Ta2MoLi (P4/mmm), on the lattice of Ta2MoZn by GGA-PBEsol -> N(E) within ~0.2 eV of E_F 0.812 states/eV per atom, average v_F 3.708 10⁵ m/s, direction-averaged ω_p 5.461 eV, ab-plane unscreened plasma frequency 5.601 eV, bare c-axis plasma frequency ω_p,c 5.171 eV, ρ_0λ averaged over transport directions 8.528 10⁻¹⁶ Ω m²
monoclinic lanthanum indium selenide (LaInSe2) (No. 11) by HSE -> theoretical E_gap 1.57 eV
CsMg4P3 (P4/mmm) by PET-OMat-S (machine-learned potential) -> lowest optical phonon frequency at Γ (imaginary shown as negative) 34.56 cm^-1, mean phonon thermal conductivity κ_ph at a temperature of 300 K 3.029 W m⁻¹ K⁻¹, lattice thermal conductivity perpendicular to the c axis at 300 K 4.196 W m⁻¹ K⁻¹, c-axis component of the lattice thermal conductivity tensor at 300 K 0.695 W m⁻¹ K⁻¹, average lattice thermal conductivity of the isotopically pure crystal at 300 K 3.075 W m⁻¹ K⁻¹
orthorhombic Mg4Al intermetallic (No. 71) by r²SCAN -> θ_D from elastic constants 454.2 K
orthorhombic niobium vanadium silicide (NbV2Si) (No. 40) by HSE -> theoretical E_gap 0.00 eV
tetragonal Sb4AlNAs4 (No. 82), with the lattice vectors of Sb4GaNAs4 by AM05 -> N(E) within ~0.2 eV of E_F 0.203 states/eV per atom
monoclinic tungsten aluminum gallium sulfide (W2AlGaS8) (No. 8), shear strain of +4.5% between the [010] and [100] directions by r²SCAN -> lowest optical phonon frequency at Γ (imaginary shown as negative) 81.48 cm^-1
trigonal Nb5RuCN5 (No. 156) by r2SCAN+rVV10 -> theoretical E_gap 0.00 eV
cubic Cs2SCl6 (No. 225) by r²SCAN -> lowest optical phonon frequency at Γ (imaginary shown as negative) 53.59 cm^-1, mean phonon thermal conductivity κ_ph at a temperature of 300 K 0.829 W m⁻¹ K⁻¹, average lattice thermal conductivity of the isotopically pure crystal at 300 K 0.856 W m⁻¹ K⁻¹
cubic TiPt2In intermetallic (No. 225) by GGA-PBEsol -> N(E) within ~0.2 eV of E_F 0.800 states/eV per atom, average v_F 3.886 10⁵ m/s, single-crystal elastic constant C11 181.5 GPa, single-crystal elastic constant C12 195.2 GPa, single-crystal elastic constant C44 44.64 GPa
tetragonal AgInTe2 (silver indium ditelluride) (No. 122), -2.4% isotropic strain within the (100) plane by HSE (remark: without LO-TO splitting) -> highest-frequency Γ mode without LO–TO splitting 172 cm^-1 [experimental value: unstrained AgInTe2 (I-42d): highest zone-centre phonon 168 cm⁻¹ (far-infrared reflectivity)]
TiCuZn (P4mm) by PET-OMat-S (machine-learned potential) -> lowest optical phonon frequency at Γ (imaginary shown as negative) 85.77 cm^-1